Computed values

Crystal & Space group & System & Method & Remark & Result & experiment \\
\hline
Sn3SeTe2 & P-3m1 & -0.75% biaxial strain in the (0001) plane & GGA-PBEsol & - & a-axis length 4.341 Å; cell length c 10.74 Å; density 6.541 g/cm^3; mean nearest-neighbour distance 3.058 Å; minimum distance from Te to its nearest neighbors 3.126 Å; maximum distance from Te to its first-shell neighbors 3.128 Å & - \\
ZnAl₂SnN₄ & Pm & - & PET-OMat-S (machine-learned potential) & - & Hill shear modulus 88.23 GPa; Hill-averaged Young's modulus 222.7 GPa; Voigt-Reuss-Hill Poisson ratio ν_VRH 0.262; longitudinal sound velocity v_l (polycrystalline) 7.407 km s⁻¹; isotropic aggregate V_S 4.205 km s⁻¹; Debye temperature from elastic wave velocities 604.0 K & - \\
Cd₂AsCl & P6̄m2 & - & PET-OMat-S (machine-learned potential) & - & cell volume per atom 25 Å³/atom & - \\
ordered Ga₀.₂₅Al₀.₇₅Sb & Amm2 & - & r²SCAN & - & cell volume per atom 29 Å³/atom & - \\
PtPdNi₂Ge₄ & Pm & +2% biaxial strain in the (001) plane & PET-OMat-S (machine-learned potential) & - & strain energy 5.985 meV atom⁻¹; average of the two in-plane principal stresses (tension taken as positive) 2.988 GPa & - \\
cubic SrVO3 & Pm-3m & spins ferromagnetic & GGA-PBEsol & - & cell volume per atom 11 Å³/atom & SrVO3 (Pm-3m): volume 11.32 Å³/atom (diffraction) \\
SrCaFe₂O₆ & P4/mmm & +3% biaxial strain in the (100) plane & SevenNet-l3i5 (machine-learned potential) & - & cell volume per atom 12 Å³/atom & - \\
SbNbTe4 & P-6m2 & +2.4% uniaxial strain along [1-100], other dimensions held & DFT-LDA & - & density of states N(E) averaged over approximately E_F ± 0.2 eV 0.871 states/eV per atom; strain energy 2.506 meV atom⁻¹; σ (uniaxial, tension positive) 1.213 GPa & - \\
Zn₅In & R32 & - & PET-OMAD-S (machine-learned potential) & - & cell volume per atom 17 Å³/atom & - \\
Sn2CGe & P-4m2 & - & PBE+D3(BJ) & - & bulk modulus 69 GPa & - \\
SrPbHfTiO₆ & Pmm2 & -3.6% uniaxial strain along [100] & GGA-PBEsol & - & calculated energy gap 2.3 eV & - \\
CoCuAl₄ & R3̄m & - & PET-OMat-S (machine-learned potential) & - & E_form -0.3 eV/atom & - \\
MgPbS₂ & R3m & - & PET-MAD-S 1.6 (machine-learned potential) & without LO-TO splitting & maximum zone-center phonon frequency (no LO-TO splitting) 331 cm-1 & - \\
ordered In₀.₂₅Al₀.₇₅N & Cm & +1.5% uniaxial strain along [010] & GGA-PBEsol & - & cell volume per atom 12 Å³/atom & - \\
MnFePdNi & Pmmm & - & PET-OMat-S (machine-learned potential) & without LO-TO splitting & maximum zone-center phonon frequency (no LO-TO splitting) 263 cm-1 & - \\
Mn5Cu3 & I4/mmm & - & MACE-MPA-0 (machine-learned potential) & not the ground state; without LO-TO splitting & maximum zone-center phonon frequency (no LO-TO splitting) 244 cm-1 & - \\
TiCu & P6̄m2 & - & BLYP & - & E_form 0.1 eV/atom & TiCu (P4/nmm): formation enthalpy -22.2 kJ/mol (powder, calorimetry) \\
Sb₂FeAlO₆ & C2/m & - & HSE & doubtful & largest atomic spin magnetic moment 1.877 μB & - \\
Si₁₁C & Cm & - & GGA-PBEsol & - & calculated energy gap 0.0 eV & - \\
ordered Sn₀.₇₅Ge₀.₂₅O₂ & C2/m & - & HSE06@PBE & - & calculated energy gap 2.3 eV & - \\
In₂GaAl₂P₅ & Cm & +0.75% biaxial strain in the (100) plane & GGA-PBEsol & - & a-axis length 13.17 Å; unit-cell edge length b 4.002 Å; cell length c 9.820 Å; density 3.762 g/cm^3; mean nearest-neighbour distance 2.404 Å; minimum distance from In to its nearest neighbors 2.522 Å & - \\
rock-salt iron monoxide & - & started as rocksalt & r²SCAN & doubtful: it includes the strain energy of another functional's geometry & E_form -1.3 eV/atom & formation enthalpy -272 kJ/mol (powder, tabulated thermochemical value) \\
SnWSe₅ & Pmn2₁ & at 2.5 GPa & HSE & - & calculated energy gap 0.0 eV & - \\
MgSnSe₂ & P4mm & - & rev-vdW-DF2 & - & lowest optical-branch frequency at the BZ center (negative for an imaginary mode) 26.57 cm-1 & - \\
wurtzite BAs & P63mc & +2.4% biaxial strain in the (0001) plane & GGA-PBEsol & without LO-TO splitting & maximum zone-center phonon frequency (no LO-TO splitting) 686 cm-1 & unstrained BAs (zinc blende, F-43m): highest zone-centre phonon 697.7 cm⁻¹ (single crystal, Raman spectroscopy) \\
SbSe3 & P4/mmm & +5.4% shear strain between [001] and [100] & PBEsol+D3+SOC & - & density of states N(E) averaged over approximately E_F ± 0.2 eV 0.562 states/eV per atom & - \\
CuZn3O4 & Cm & - & GGA-PBE & - & density of states N(E) averaged over approximately E_F ± 0.2 eV 0.387 states/eV per atom; DOS spin polarization near E_F -70.10 %; largest atomic spin magnetic moment 0.564 μB & - \\
kesterite-type copper zinc tin selenide & - & -1.5% uniaxial strain along [001] & PET-OMAD-S (machine-learned potential) & - & strain energy 0.589 meV atom⁻¹; σ (uniaxial, tension positive) -0.548 GPa & - \\
SnSiO₃ & Amm2 & - & DFT-LDA & - & E_form -1.6 eV/atom & - \\
TaNb2VO10 & Pm & at 6 GPa & r²SCAN & - & calculated direct band gap 1.672 eV & - \\
Pd₄Ni₄Ge₃Si₅ & Pm & - & RPBE & - & density of states N(E) averaged over approximately E_F ± 0.4 eV 0.283 states/eV per atom & - \\
ordered Si₀.₅Sn₀.₅ & I4̄m2 & at 6 GPa & rSCAN & - & density of states N(E) averaged over approximately E_F ± 0.2 eV 0.359 states/eV per atom; mean carrier speed at the Fermi energy 13.19 10⁵ m/s & - \\